Computed values

formula & space group & system & method & remark & result & observed \\
\hline
monoclinic Bi$_{3}$SbSeTe$_{5}$ & Cm, monoclinic & two-dimensional crystal, 3 layers & optB88-vdW & - & orientationally averaged effective hole mass (harmonic average) 0.510 m₀ & - \\
monoclinic AlGaNP & Cm, monoclinic & - & DFT (PBEsol) & doubtful: the gap is so narrow that the bands may be crossed or inverted & calculated band-gap energy 0.09 eV & - \\
TaSe$_{2}$ & - & two-dimensional crystal & DFT (PBE) & - & a 3.502 Å; distance between the outermost atomic planes 3.306 Å & - \\
monoclinic Ti$_{2}$ThO$_{6}$ & C2/c, monoclinic & - & hybrid DFT (HSE06) & - & calculated widest band gap in the vicinity of the Fermi level 4.856 eV; calculated HOMO-LUMO gap 4.856 eV & - \\
triclinic GaIn$_{2}$Se$_{3}$ & P1, triclinic & - & r²SCAN+D3(BJ) & - & orientationally averaged effective hole mass (harmonic average) 0.255 m₀ & - \\
damiaoite (In$_{2}$Pt) & - & Au$_{Pt}$ center, 1 in 8 & DFT (r2SCAN) & - & a 6.429 Å; avg. dopant–NN distance (8 neighbors) 2.838 Å; change in average atomic volume 0.866 % & - \\
monoclinic ordered Ge$_{0.5}$Si$_{0.5}$O$_{2}$ & P2$_{1}$, monoclinic & - & PET-MAD-S 1.6 (machine-learned potential) & - & volume per atom 14.5 Å3/atom & - \\
wurtzite GaP(10-10) & P6$_{3}$mc, hexagonal & 6.7 Å film & HSE06@PBE & - & electron affinity (EA) 3.51 eV & GaP (cubic, F-43m): electron affinity = 3.8 eV \\
γ-InSe & - & two-dimensional crystal, 3 layers & r²SCAN+D4 & - & orientationally averaged effective hole mass (harmonic average) 1.506 m₀ & - \\
monoclinic GaCo$_{2}$As(001) & P2$_{1}$, monoclinic & 9.4 Å film & DFT (PBE) & - & work function φ 4.49 eV & - \\
orthorhombic RuWO$_{4}$(100) & Cmmm, orthorhombic & 10.1 Å film & DFT (PBEsol) & - & N(E) within ~0.2 eV of E$_{F}$ 0.604 states/eV per atom & - \\
monoclinic SnIn$_{2}$(010) & C2/m, monoclinic & 5.0 Å film & DFT (PBE) & doubtful: the k-mesh, or the interpolation on it, may be too coarse & N(E) within ~0.2 eV of E$_{F}$ 0.593 states/eV per atom & - \\
ZrTaC2 & R-3m & P substituting for C, 1 in 14 & DFT (PBEsol) & - & a 3.244 Å; unit-cell edge length c 15.96 Å; avg. dopant–NN distance (6 neighbors) 2.440 Å; change in average atomic volume 3.043 % & - \\
cubic AlSb & - & - & PET-OMat-S (machine-learned potential) & - & K$_{0}$ 49 GPa & bulk modulus = 58.2 GPa \\
cubic Co$_{7}$Zr$_{4}$Ge$_{6}$ & Im-3m, cubic & - & DFT (PBEsol) & - & N(E) within ~0.4 eV of E$_{F}$ 0.549 states/eV per atom & - \\
perovskite ZrBaS$_{3}$(100) & - & 7.1 Å film & HSE06@PBE & - & calculated band-gap energy 2.77 eV & bulk ZrBaS3 (distorted perovskite, Pnma): band gap = 1.81 eV (ceramic, 300 K, photoluminescence) \\
Ta2C & - & (11-20) film, about 8 Å thick & DFT (PBEsol) & - & N(E) within ~0.2 eV of E$_{F}$ 0.829 states/eV per atom & - \\
LiInO2 & R-3m & (11-20) surface, 4.8 Å film & DFT (LDA) & - & IP 5.42 eV & - \\
rhombohedral ZnCdSeTe(11-20) & R3m, rhombohedral & 6.5 Å film & DFT (PBEsol) & - & electron affinity (EA) 3.89 eV & - \\
ZnO & P42/mnm & - & DFT (PBE) & doubtful: it includes the strain energy of another functional's geometry & formation enthalpy -1.39 eV per atom & ZnO (wurtzite, P63mc): formation enthalpy = -83.2 kcal/mol, or -1.8 eV/atom \\
orthorhombic TaTiSi$_{4}$ & F222, orthorhombic & - & PET-OMAD-S (machine-learned potential) & - & formation enthalpy -0.63 eV per atom & - \\
YIn3 & - & (111) film, about 11 Å thick, with Tl for the outermost In & DFT (PBEsol) & - & work function φ 3.88 eV & - \\
CdCl2-type CoCl$_{2}$ & R-3m, rhombohedral & two-dimensional crystal, 2 layers & r²SCAN+rVV10 & - & net magnetization 1.00 μB/atom & - \\
wurtzite MgTe(10-10) & - & 7.9 Å film & DFT (PBEsol) & - & calculated band-gap energy 2.50 eV & bulk MgTe (β, wurtzite, P63mc): band gap = 3.49 eV (direct) \\